CdPbSSe (R3m)
functional: AM05
formation energy from the elements: -0.54 eV per atom

GaAlPSb (P3m1)
functional: PET-MAD-S 1.6 (machine-learned potential)
V/N: 24.8 A^3/atom

Sn₄S₅Se₃ (Cm, no. 8)
functional: PET-OMAD-S (machine-learned potential)
remark: without LO-TO splitting
highest Γ-point phonon frequency: 302 cm-1

TiMo (Pm3̄m, no. 221)
functional: r2SCAN meta-GGA
V/N: 15.7 A^3/atom

TiSi (Cmmm)
functional: DFT (PBEsol)
incompressibility: 144 GPa

Co₂PtCu₄ (R3m, no. 160)
functional: DFT (PBE)
density of states within about 0.2 eV of the Fermi energy: 0.764 states/eV per atom
spin polarization P close to the Fermi level: -57.08 %
maximum site-projected spin moment: 1.711 μB

CsPt₂Se₃ (R3̄m, no. 166), in the unit cell of CsPt₂S₃
functional: LAK
effective mass of electrons: 0.37 m_e

HgZnSeTe (R3m, no. 160)
functional: RPBE
incompressibility: 38 GPa

hexagonal GeSb4Te7 (P-3m1), -2.4% biaxial strain in the (0001) plane
functional: rev-vdW-DF2
V/N: 30.9 A^3/atom

C14 Laves phase NbFe₂
functional: DFT (PBE)
remark: doubtful
net magnetization: 0.82 μB/atom

bcc Cs
functional: revPBE
incompressibility: 2 GPa
experiment: bulk modulus = 2 GPa (298 K, isothermal)

FeCo₃ (Pmm2, no. 25), +1% isotropic strain within the (001) plane
functional: DFT (PBEsol)
largest Co–ligand distance in the first coordination shell: 2.513 Å
strain along the (001) plane normal: -0.904 %

In₄Se₃S (Cm, no. 8), +1.5% isotropic strain within the (100) plane
functional: PET-MAD-S 1.6+D3(BJ) (machine-learned potential)
V/N: 29.1 A^3/atom

Fe3Co2Ni (Cmmm)
functional: DFT (PBE)
V/N: 11.5 A^3/atom

La₂Ru₆InSi₃ (Pmm2, no. 25), ε_[001] = -3%, uniaxial
functional: RPBE
calculated bandgap energy: 0.00 eV

Fe5Co4Pt2Ni3 (P4mm), +3% uniaxial strain along [001]
functional: DFT (PBE)
cell parameter a: 2.848 Å
unit-cell parameter c: 20.89 Å
crystal density: 10.60 g/cm³
avg. NN distance r_NN: 2.466 Å
smallest first-neighbour distance of platinum: 2.652 Å
largest Pt–ligand distance in the first coordination shell: 3.100 Å

Hf₂SnGeO₈ (Immm, no. 71)
functional: MACE-MPA-0 (machine-learned potential)
remark: without LO-TO splitting
highest Γ-point phonon frequency: 751 cm-1

HfZrGe₂O₈ (I4̄, no. 82)
functional: MACE-MPA-0+D3(BJ) (machine-learned potential)
C44: 77.62 GPa
ν (Hill average): 0.312
longitudinal acoustic velocity (polycrystalline average): 6.964 km s⁻¹
v_t (polycrystal): 3.642 km s⁻¹
Debye characteristic temperature from elastic data: 553.0 K

fcc Ca (Fm3̄m, no. 225)
functional: RPBE
calculated bandgap energy: 0.00 eV
experiment: band gap = 0 eV (a metal, no gap)

In3Al3N2As4 (P3m1), at 1.5 GPa
functional: PET-OMat-S (machine-learned potential)
V/N: 21.2 A^3/atom

Ni₈GeSi₃ (Pm, no. 6), uniaxial ε_[001] = -3.6%, ε_⊥ = 0
functional: DFT (PBE)
avg. NN distance r_NN: 2.287 Å
smallest first-neighbour distance of nickel: 2.230 Å
largest Ni–ligand distance in the first coordination shell: 2.821 Å

PbTiO₃ (R3m, no. 160)
functional: rev-vdW-DF2
formation energy from the elements: -2.54 eV per atom
experiment: PbTiO3 (macedonite, P4mm): formation enthalpy = -1198.7 kJ/mol (298.15 K)

Ta₃SnS₆ (P6₃/mcm, no. 193), -1% isotropic strain within the (0001) plane
functional: DFT (PBE)
V/N: 21.1 A^3/atom

BiSb (R3m, no. 160), +3% isotropic strain within the (112̄0) plane
functional: DFT (PBEsol)
strain along the (112̄0) plane normal: -1.829 %